DFT results

We ran r2SCAN meta-GGA on ZnNi2In2Rh2SnO12 (R3) and found that its largest atomic moment is 1.50 μB, its magnetisation is 0.11 T, its size of the spin polarisation at Fermi level is 100 % and its lead of parallel spins over the best other order is 15 meV per magnetic atom.
We ran r2SCAN+U on K9Ni5Sn5O19 (P1) and found that its largest atomic moment is 1.71 μB, its magnetisation is 0.00 T and its lead of parallel spins over the best other order is -1 meV per magnetic atom.
We ran r2SCAN meta-GGA on CaTi6VN8 (Fm-3m) and found that its largest atomic moment is 1.10 μB, its magnetisation is 0.00 T, its size of the spin polarisation at Fermi level is 0.00 % and its lead of parallel spins over the best other order is -27 meV per magnetic atom.
When NiIr2Pt6 (Immm) is calculated with r2SCAN meta-GGA, the largest atomic moment is 1.13 μB, the magnetisation is 0.28 T, the size of the spin polarisation at Fermi level is 24 % and the lead of parallel spins over the best other order is 8 meV per magnetic atom.
We ran r2SCAN+rVV10 on 4Hb-TaSe2 (P63/mmc) and found that its largest atomic moment is 0.33 μB, its magnetisation is 0.00 T, its size of the spin polarisation at Fermi level is 0.00 % and its lead of parallel spins over the best other order is -20 meV per magnetic atom.
We ran r2SCAN meta-GGA on Gd7Ti5O20 (Pmc21) (remark: the magnetic order is undecided) and found that its largest atomic moment is 6.86 μB, its magnetisation is 0.00 T and its lead of parallel spins over the best other order is -3 meV per magnetic atom.
When Y2AlCr2F15 (R-3c) is calculated with r2SCAN meta-GGA, the largest atomic moment is 2.38 μB, the magnetisation is 0.00 T and the lead of parallel spins over the best other order is -12 meV per magnetic atom.
We ran r2SCANh on RbMoS2 (P21/m) and found that its largest atomic moment is 2.03 μB and its magnetisation is 0.00 T.
We ran r2SCAN+rVV10 on CsZr3InBi4 (P6/mmm) (remark: the magnetic order is undecided) and found that its largest atomic moment is 0.22 μB, its magnetisation is 0.05 T, its size of the spin polarisation at Fermi level is 27 % and its lead of parallel spins over the best other order is 0.0 meV per magnetic atom.
We ran r2SCAN meta-GGA on Zn3CoSe4 (P-4m2) and found that its largest atomic moment is 2.31 μB, its magnetisation is 0.00 T and its lead of parallel spins over the best other order is -110 meV per magnetic atom.
When Y3Zr2Sn2Sb (P4/nmm) is calculated with r2SCAN meta-GGA (remark: the magnetic order is undecided), the largest atomic moment is 0.30 μB, the magnetisation is 0.00 T, the size of the spin polarisation at Fermi level is 0.00 % and the lead of parallel spins over the best other order is -3 meV per magnetic atom.
We ran r2SCAN+U on SrFeO3 (R3m) (remark: the magnetic order is undecided) and found that its largest atomic moment is 3.72 μB, its magnetisation is 0.00 T and its lead of parallel spins over the best other order is -28 meV per magnetic atom. Experiment gives SrFeO3 (Pm-3m) a saturation moment per atom of 0.7 μB (in a saturating field, 4 K, pulsed-field magnetization along [111]). Experiment gives SrFeO3 (cubic perovskite, Pm-3m) an ordered moment of 2.96 μB (single crystal, for Fe, 2 K, single-crystal neutron diffraction).